Simulation summary

Compound & Space group & Case & Method & Remark & Result & experiment \\
\hline
Hf$_{3}$TiO$_{8}$ & Pm$\bar{3}$m, #221 & - & r2SCAN+rVV10 & - & calculated min. direct gap 1.981 eV & - \\
SnGeSSe$_{3}$ & Pm, #6 & +2.4% biaxial strain in the (001) plane & PET-MAD-S 1.6+D3(BJ) (machine-learned potential) & - & atomic volume 24.2 Å3/atom & - \\
InGa2AlS6 & R3 & - & MACE-MPA-0 (machine-learned potential) & - & atomic volume 19.4 Å3/atom & - \\
B1 NbC & - & - & AM05 & - & enthalpy of formation -0.65 eV/atom & formation enthalpy -33.7 kcal/mol (B1, 298 K) \\
MnCoAgSn & F$\bar{4}$3m, #216 & +0.8% uniaxial strain along [111] & LDA & - & cell parameter a 6.148 Å; density ρ 9.730 g/cm^3; avg. NN distance r$_{NN}$ 2.652 Å; shortest Mn–neighbor distance in the first coordination shell 2.644 Å; longest Mn bond length in the first coordination shell 2.716 Å; average transverse strain -0.302 % & - \\
BaSnHf$_{2}$O$_{6}$ & P4/mmm, #123 & - & SevenNet-l3i5 (machine-learned potential) & without LO-TO splitting & highest Γ-point phonon frequency 708 cm⁻¹ & - \\
Ru7Co & Im-3m & - & PET-OMat-S (machine-learned potential) & - & atomic volume 13.9 Å3/atom & - \\
cubic perovskite SrRuO$_{3}$ & - & - & PBE & - & magnetization M 0.37 μ_B/atom & SrRuO3 (orthorhombic perovskite, Pnma): saturation moment per atom 0.32 μB (single crystal, magnetization) \\